With MN12-SX, we obtain for YHfSb (space group P4/nmm) a density of states within about 0.4 eV of the Fermi energy of 0.597 states/eV per atom.
With HSE03, we obtain for a neutral lead vacancy (V(Pb)) in La3PbC (space group #221) (supercell size: 40 atoms) a density of states within about 0.4 eV of the Fermi energy of 0.578 states/eV per atom.
With rev-vdW-DF2, we obtain for Sc2TaBC (space group #5) a density of states within about 0.4 eV of the Fermi energy of 0.555 states/eV per atom.
Calculations on a neutral gallium-on-gold antisite (Ga(Au)) (site 2 of 3) in Sr2Au4Zn3Ga (space group #115) (supercell size: 30 atoms) with DFT-PBEsol yield a density of states within about 0.4 eV of the Fermi energy of 0.425 states/eV per atom.
With HSE12, we obtain for a neutral tungsten-on-palladium antisite (W(Pd)) (site 3 of 5) in WMnPd14 (space group #123) (supercell size: 32 atoms) a density of states within about 0.4 eV of the Fermi energy of 0.414 states/eV per atom, a degree of spin polarisation around EF of -7.27 %, a net spin magnetic moment per cell of 8.169 μB and a maximum local spin moment of 4.525 μB.
Calculations on thallium incorporated on the indium sublattice (Tl(In)) (4-fold site) in MgSnIn4S8 (space group #160) (1 out of 8) with DFT-PBEsol yield a density of states within about 0.4 eV of the Fermi energy of 0.157 states/eV per atom.
With OFR2, we obtain for magnesium incorporated on the scandium sublattice (Mg(Sc)) in ScCu5 (space group #216) (12.5% Mg doping) a density of states within about 0.4 eV of the Fermi energy of 0.523 states/eV per atom.
With r2SCAN+SOC, we obtain for a neutral molybdenum vacancy (V(Mo)) (next to 2 Mo and 6 Nb) in Nb5W2Mo5 (space group #12) (supercell size: 36 atoms) a density of states within about 0.4 eV of the Fermi energy of 0.657 states/eV per atom.
With DFT (r2SCAN), we obtain for CaNi3Si2 (space group P6/mmm) a density of states within about 0.4 eV of the Fermi energy of 0.531 states/eV per atom.
With MS-B86bl, we obtain for Pd substituting for Ir in LiSr3IrO6 (space group R-3c) (1 in 4) a density of states within about 0.4 eV of the Fermi energy of 0.253 states/eV per atom, a degree of spin polarisation around EF of -79.00 %, a net spin magnetic moment per cell of 7 μB and a maximum local spin moment of 1.300 μB.
Calculations on Al substituting for Ga (4-fold site) in ScIr2Ga7 (space group Fmmm) (1 in 21) with r2SCAN+SOC yield a density of states within about 0.4 eV of the Fermi energy of 0.391 states/eV per atom.
With AM05, we obtain for a neutral hafnium vacancy (V(Hf)) in HfNi2As2 (space group #164) (supercell size: 30 atoms) a density of states within about 0.4 eV of the Fermi energy of 0.624 states/eV per atom.
Calculations on Nb4HgAlC2 (space group #38) with DFT-PBEsol yield a density of states within about 0.4 eV of the Fermi energy of 0.404 states/eV per atom.
With rVV10, we obtain for a neutral tungsten vacancy (V(W)) (site 1 of 2) in TaW2MoSe8 (space group #8) (supercell size: 24 atoms) (remark: doubtful: the average over energy may be far from the value at the Fermi level itself, and can even change the other way) a density of states within about 0.4 eV of the Fermi energy of 0.473 states/eV per atom.
Calculations on PtSTe (space group #8) with r2SCAN+SOC yield a density of states within about 0.4 eV of the Fermi energy of 0.252 states/eV per atom.
With DFT (r2SCAN), we obtain for a neutral Ni-on-Mg antisite (next to 3 Hf, 1 Mg and 12 Ni) in Mg3HfNi8 (space group Cm) (36-atom cell) a density of states within about 0.4 eV of the Fermi energy of 0.906 states/eV per atom.
With HISS, we obtain for C substituting for N (site 2 of 8) in Hf2ZrTi5N8 (space group R3m) (12.5% C) a density of states within about 0.4 eV of the Fermi energy of 0.273 states/eV per atom.
Calculations on ZrTi2PdO (space group I4/mcm) with vdW-DF-cx yield a density of states within about 0.4 eV of the Fermi energy of 0.810 states/eV per atom.
Calculations on W4Ni3 (space group #1) with DFT (r2SCAN) yield a density of states within about 0.4 eV of the Fermi energy of 0.875 states/eV per atom.
With r2SCAN+rVV10, we obtain for a neutral tin vacancy (V(Sn)) (site 1 of 2) in Pb2Sn3HgTe6 (space group #2) (supercell size: 36 atoms) a density of states within about 0.4 eV of the Fermi energy of 0.338 states/eV per atom.
Calculations on Sr2FeO3Cl (space group #129) with DFT-PBEsol yield a density of states within about 0.4 eV of the Fermi energy of 0.381 states/eV per atom, a degree of spin polarisation around EF of -74.19 % and a maximum local spin moment of 3.495 μB. Experimentally, it has an ordered moment of 3.929 μB (for Fe, 4 K, neutron powder diffraction).
With HISS, we obtain for WSe6ICl6 (space group #2) a density of states within about 0.4 eV of the Fermi energy of 0.205 states/eV per atom.
Calculations on palladium incorporated on the rhodium sublattice (Pd(Rh)) in Ca2Rh3P (space group #166) (1 out of 12) with HSE03 yield a density of states within about 0.4 eV of the Fermi energy of 0.371 states/eV per atom.
Calculations on GeSiC (space group P-3m1) with DFT-PBEsol yield a density of states within about 0.4 eV of the Fermi energy of 0.135 states/eV per atom.